First-principles data

r²SCAN gives LaB3H12 (space group Fm-3c, no. 226) a mean atomic volume of 12.4 A^3/atom.

r²SCAN predicts that Ag8SeF6 (space group R-3, no. 148) has a mean atomic volume of 16.4 A^3/atom.

r2SCAN+rVV10 predicts that SBr3AsF6 (space group P2_1/c, no. 14) has a mean atomic volume of 19.1 A^3/atom.

r2SCAN+rVV10 gives Sn2MgNa2Se6 (space group C2/m, no. 12) a mean atomic volume of 25.0 A^3/atom.

r²SCAN gives SrEu2P2O8 (space group R-3m, no. 166) a mean atomic volume of 12.7 A^3/atom.

r²SCAN predicts that Au6In (space group R-3) has a mean atomic volume of 18.2 A^3/atom.

Experimentally, C14H4Br10 (P-1) has a volume of 17.65 Å³/atom (273 K, diffraction). r2SCAN+rVV10 predicts that C14H4Br10 (space group P-1, no. 2) has a mean atomic volume of 17.0 A^3/atom.

r²SCAN predicts that UBa2O5 (space group C2/c, no. 15) has a mean atomic volume of 18.3 A^3/atom.

r²SCAN gives Sr2Ag5Al5 (space group Amm2) a mean atomic volume of 21.2 A^3/atom.

r2SCAN+U+rVV10 gives FeAg2Br4 (space group I-42m, no. 121) a mean atomic volume of 29.4 A^3/atom.

In the lab, C2H8NO3P (P212121) shows a volume of 8.75 Å³/atom (150 K, diffraction). r2SCAN+rVV10 predicts that C2H8NO3P (space group P212121) has a mean atomic volume of 8.4 A^3/atom.

r²SCAN predicts that Np2LiF8 (space group C2/m, no. 12) has a mean atomic volume of 14.9 A^3/atom.